Simulation summary

## diamond (carbon), (110) biaxial strain, ε = -3%
DFT (LDA) results
volume: 5.2 Å³/atom
lab value: unstrained C (Fd-3m): volume 5.67 Å³/atom (323 K, diffraction)

## CaSbAsO$_{6}$ (P312)
OFR2 results
volume: 12.5 Å³/atom

## SnTa2O6 (C2/c)
DFT (PBEsol) results
volume: 12.9 Å³/atom
lab value: SnTa2O6 (Cc): volume 12.85 Å³/atom (diffraction)

## AlB$_{4}$N$_{5}$ (Imm2)
DFT (PBEsol) results
volume: 6.7 Å³/atom

## Cu$_{2}$TiAs$_{2}$ (P$\bar{3}$m1)
DFT (PBEsol) results
volume: 15.6 Å³/atom

## CdZn$_{3}$Se$_{3}$Te (Cm)
hybrid DFT (HSE06) results
volume: 26.0 Å³/atom

## LaAlO$_{3}$ (lanthanum aluminium oxide) (Imma)
PET-OMAD-S (machine-learned potential) results
volume: 11.0 Å³/atom
lab value: LaAlO3 (Pm-3m): volume 11.08 Å³/atom (diffraction)

## AsPTe$_{3}$ (P2/m)
PBEsol+D3 results
volume: 26.1 Å³/atom

## antiperovskite Ca$_{3}$SnO (Pm$\bar{3}$m), (111) biaxial strain, ε = +1.5%
hybrid DFT (HSE06) results
volume: 23.1 Å³/atom
lab value: unstrained Ca3SnO (Pm-3m): volume 22.59 Å³/atom (diffraction)

## NbPO$_{5}$ (niobyl phosphate) (P4/nmm)
SevenNet-0+D3(BJ) (machine-learned potential) results
volume: 12.4 Å³/atom
lab value: NbPO5 (P4/n): volume 11.97 Å³/atom (298 K, diffraction)

## Al2TeSe4 (I4/m), +1% biaxial strain in the (001) plane
PET-MAD-S 1.6 (machine-learned potential) results
volume: 27.4 Å³/atom

## GeSiC$_{2}$ (R3m)
DFT (LDA) results
volume: 10.9 Å³/atom

## HfCuAl2 (C2/m)
DFT (r2SCAN) results
volume: 15.8 Å³/atom

## PdRuF$_{6}$ (R$\bar{3}$), (0001) biaxial strain, ε = -1%
DFT (r2SCAN) results
volume: 12.8 Å³/atom

## FeCu$_{4}$S$_{4}$ (I$\bar{4}$2m), under uniaxial strain of +1% in the [001] direction
HISS results
volume: 17.2 Å³/atom

## TiZn$_{2}$Si (P4/mmm), (001) biaxial strain, ε = +2%
rSCAN results
volume: 14.4 Å³/atom

## Y$_{2}$Ni$_{2}$Te (P$\bar{6}$m2), (0001) biaxial strain, ε = +1%
SevenNet-0 (machine-learned potential) results
volume: 22.7 Å³/atom

## AsF$_{4}$ (P1), under 4.5 GPa
vdW-DF-C09 results
volume: 11.3 Å³/atom

## Y$_{2}$Sc$_{2}$AlN$_{5}$ (R$\bar{3}$m)
PET-OMat-S (machine-learned potential) results
volume: 12.2 Å³/atom

## Hf$_{2}$TiTe$_{3}$H$_{6}$ (Cm)
DFT (r2SCAN) results
volume: 13.4 Å³/atom

## PdSb$_{2}$ (palladium diantimonide) (Pnnm), under uniaxial strain of -1.2% in the [010] direction
WC results
volume: 23.8 Å³/atom
lab value: unstrained PdSb2 (Pa-3): volume 22.51 Å³/atom (diffraction)

## Ga$_{4}$AlAs$_{3}$N$_{2}$ (C2)
HISS results
volume: 16.9 Å³/atom

## TaVMoRu (P4mm)
mBEEF results
volume: 14.8 Å³/atom

## LuScB$_{2}$O$_{6}$ (R$\bar{3}$), under uniaxial strain of +1% in the [0001] direction
hybrid DFT (HSE06) results
volume: 10.7 Å³/atom

## PdNiGe (P4/nmm), (110) biaxial strain, ε = -1.5%
HSE12s results
volume: 13.0 Å³/atom

## CaCu (Cmcm)
hybrid DFT (HSE06) results
volume: 24.7 Å³/atom

## Ba$_{2}$SrZr$_{3}$O$_{9}$ (P3m1)
MACE-MPA-0 (machine-learned potential) results
volume: 15.2 Å³/atom

## TeO3 (R-3c)
DFT (LDA) results
volume: 11.1 Å³/atom
lab value: volume 11.27 Å³/atom (diffraction)

## Mo$_{2}$STe$_{3}$ (P$\bar{3}$m1), (0001) biaxial strain, ε = -3%
r2SCAN+rVV10 results
volume: 22.6 Å³/atom

## Ti3Te (Pm-3m)
DFT (LDA) results
volume: 16.6 Å³/atom

## LaIrSiO (P4/nmm)
hybrid DFT (HSE06) results
volume: 16.4 Å³/atom

## Sc$_{3}$InO (Pm$\bar{3}$m)
r2SCAN-L results
volume: 17.5 Å³/atom